Task: estimate the PBEsol result for HfZr₂Ni₄Ge₄ (space group Immm) (uniaxial [100] strain of +1%).
Answer: atomic volume 15 Å3/atom

Q: What does LDA give for InBiSe2 (space group P4/mmm)?
A: The atomic volume is 26 Å3/atom.

Q: What does rev-vdW-DF2 give for YHfIr₂ (space group P4/mmm)?
A: The atomic volume is 19 Å3/atom.

Q: What does rMS-RPBEl give for Sc₂MoO₆ (space group I-42m)?
A: The atomic volume is 13 Å3/atom.

Q: What does PET-MAD-S 1.6+D3(BJ) (machine-learned potential) give for YHBrI (space group P-3m1)?
A: The atomic volume is 24 Å3/atom.

Q: What does MACE-MPA-0 (machine-learned potential) give for Nb2Si5C4Ge3 (space group R3m) (at 1 GPa)?
A: The atomic volume is 15 Å3/atom.

Q: What does LAK give for BaBiO₃ (space group Pm-3m) (at a pressure of 6 GPa)?
A: The atomic volume is 16 Å3/atom.
Experimentally, BaBiO3 (C2/m) at ambient pressure has a volume of 16.35 Å³/atom (diffraction).

Q: What does PET-OMat-S (machine-learned potential) give for TiNb2Si2 (space group P4/mbm)?
A: The atomic volume is 16 Å3/atom.